{"formula": "gallium molybdenum oxide (Ga₂MoO₆)", "sg": "No. 136", "xc": "r2SCAN+rVV10", "volume [Å³/atom]": 10.2}
{"formula": "calcium phosphide (Ca₅P₈)", "sg": "No. 12", "case": "(131) surface", "xc": "r2SCAN+rVV10", "ionization energy [eV]": 4.40}
{"formula": "zinc-blende beryllium selenide", "xc": "HSE06", "calculated least direct gap [eV]": 5.38, "experiment": "smallest direct gap 5.5 eV (zincblende, direct gap at zone centre)"}
{"formula": "Sc₂(SeO₃)₂(SeO₄)", "sg": "No. 14", "xc": "r2SCAN+rVV10", "calculated least direct gap [eV]": 4.53}
{"formula": "iron digermanide (FeGe₂)", "sg": "No. 140", "xc": "r2SCAN", "largest atomic moment [μB]": 2.08, "magnetisation [T]": 0.00, "size of the spin polarisation at Fermi level [%]": 0.00, "lead of parallel spins over the best other order [meV per magnetic atom]": -68, "experiment": "ordered moment 1 μB (for Fe, 4.2 K, approximate)"}
{"formula": "spinel CdIn2O4", "sg": "Fd-3m", "case": "(100) surface", "xc": "r2SCAN+rVV10", "ionization energy [eV]": 5.90}
{"formula": "ε-Fe₃Ge", "xc": "r2SCAN", "volume [Å³/atom]": 12.3, "experiment": "volume 12.21 Å³/atom (diffraction)"}
{"formula": "BiAl(BO₃)₂", "sg": "No. 148", "xc": "r2SCAN", "formation energy [eV/atom]": -2.48}
{"formula": "Ni3C", "sg": "R-3c", "xc": "r2SCAN", "bulk modulus [GPa]": 216}
{"formula": "strontium silver sulfide (SrAg₂S₂)", "sg": "No. 164", "xc": "r2SCAN", "volume [Å³/atom]": 22.3}
{"formula": "CaC₅H₂O₄N₂·H₂O", "sg": "No. 14", "xc": "HSE06", "calculated band gap [eV]": 3.90}
{"formula": "Mn₂Fe₃Al intermetallic", "sg": "No. 65", "case": "(100) surface", "xc": "r2SCAN", "surface energy [J/m2]": 2.08}